Computed values

| formula | space group | system | functional | remark | highest-frequency Γ mode without LO–TO splitting [cm⁻¹] | observed |
|---|---|---|---|---|---|---|
| LaScO3 | P3m1 | - | AM05 | without LO-TO splitting | 577 | - |
| TiW | Cmmm | - | MACE-MPA-0 (machine-learned potential) | without LO-TO splitting | 220 | - |
| B2 TmZn | - | - | PET-OMat-S (machine-learned potential) | without LO-TO splitting | 129 | - |
| Ge2SSe | - | 2D slab, uniaxial Δa/a_0 = +4%, with a the shortest lattice vector | LDA | without LO-TO splitting | 315 | - |
| PbRuO3 | Pm-3m | - | MACE-MPA-0 (machine-learned potential) | without LO-TO splitting | 494 | - |
| NaYAsBr | P4/mmm | - | CHGNet 0.3.0 (machine-learned potential) | without LO-TO splitting | 133 | - |
| Pb2ZrHfO6 | Pmm2 | - | SevenNet-0 (machine-learned potential) | without LO-TO splitting | 750 | - |
| ZnTe | F-43m | +1.5% biaxial strain in the (110) plane, other dimensions held | GGA-PBEsol | without LO-TO splitting | 173 | unstrained ZnTe (zinc blende, F-43m): highest zone-centre phonon = 177 cm⁻¹ (single crystal, 300 K, off-resonance Raman) |
| Sn4SSe3 | P4/mmm | - | PET-OMAD-S (machine-learned potential) | without LO-TO splitting | 162 | - |
| WC-type TaAs | - | +1.5% equibiaxial strain in (0001) | GGA-PBE | without LO-TO splitting | 239 | unstrained TaAs (non-centrosymmetric body-centred tetragonal, I41md): highest zone-centre phonon = 260.9 cm⁻¹ (single crystal, 300 K, polarized Raman scattering) |
| SrHgPBr | Pmm2 | +2% uniaxial strain along [001] | GGA-PBE | without LO-TO splitting | 332 | - |
| Co2Pd2Ni | R3m | - | PET-OMat-S (machine-learned potential) | without LO-TO splitting | 271 | - |